Simulation summary

Experiment gives CS14 (R-3m) at ambient pressure a volume of 25.30 Å³/atom (diffraction). At the r²SCAN+D3(BJ) level, CS14 (R-3m) (at 3 GPa) shows an average volume per atom of 21.8 Å^3/atom.
According to r²SCAN, Ge$_2$Si$_2$C (Imm2) (at 8 GPa) has an average volume per atom of 15.9 Å^3/atom.